First-principles data

- gold fluoride AuF2 [Immm]: r²SCAN+D3(BJ) (remark: doubtful) cell parameter along the b axis 4.810 angstrom, lattice constant c 5.671 angstrom
- CuC2N3 [Cmcm]: HSE06+D3 cell parameter along the b axis 6.272 angstrom, lattice constant c 15.66 angstrom, mass per unit volume 2.427 g/cc, mean nearest-neighbor separation 1.290 angstrom, mean nearest-neighbour (NN) distance of copper for a coordination number of 2 1.809 angstrom [measured: a = 3.563, b = 6.111, c = 15.259 Å (293 K, powder X-ray diffraction, on the paper's own axes)]